alpha-nitrogen [Pa-3, cubic] (at 2 GPa) was studied in vdW-DF-cx (remark: without LO-TO splitting), where its ω_max(Γ) equals 2274 cm^-1. Measurements on N2 (Pa-3) at ambient pressure find a highest zone-centre phonon of 2328 cm⁻¹ (Raman).